Simulation summary

DFT (PBEsol) predicts that Cu5AuSn2 (#38) (under biaxial strain of -2.25% in the (001) plane) has an average volume per atom of 15 Å^3/atom.

optB88-vdW gives Ni5AuIn2 (#139) (remark: doubtful) a spin polarisation near the Fermi level of -16.31 %.

r2SCAN meta-GGA gives Nb3PbC (#63) a theoretical density of 9.675 g/cc, an avg. NN distance r_NN of 2.336 Å, an a-axis length of 3.320 Å, a lattice parameter b of 12.12 Å, a lattice constant c of 8.495 Å and an average Pb-site bond length (8 nearest neighbors) of 2.982 Å.

r2SCAN+D3(BJ) predicts that triclinic tetrathiafulvalene (C6H4S4) (under 4.5 GPa pressure) (remark: doubtful: the cell isn't fully relaxed) has a directionally averaged hole effective mass (harmonic mean) of 1.498 m_e.

DFT-LDA gives RbAlSbH (#186) a computed minimum direct band gap of 1.829 eV.

WC gives ordered NiNbSi1.5Ge0.5 (#99) (fixed Ni2Mo2Si3Ge cell) a DOS within ~0.2 eV of E_F of 0.682 states/eV per atom.

r2SCAN meta-GGA gives CsKSb3 (#69) an a-axis length of 9.232 Å, a lattice parameter b of 10.94 Å, a lattice constant c of 17.73 Å, a theoretical density of 3.987 g/cc and an avg. NN distance r_NN of 3.217 Å.

MACE-MPA-0+D3(BJ) (machine-learned potential) gives C4Cl4S3 (#2) (under biaxial strain of +1.5% in the (001) plane) (remark: doubtful: it relaxed to a cell whose proportions differ from the given one's by over 8%) an average volume per atom of 23 Å^3/atom. Experimentally, unstrained C4Cl4S3 (P-1) has a volume of 21.18 Å³/atom (180 K, diffraction).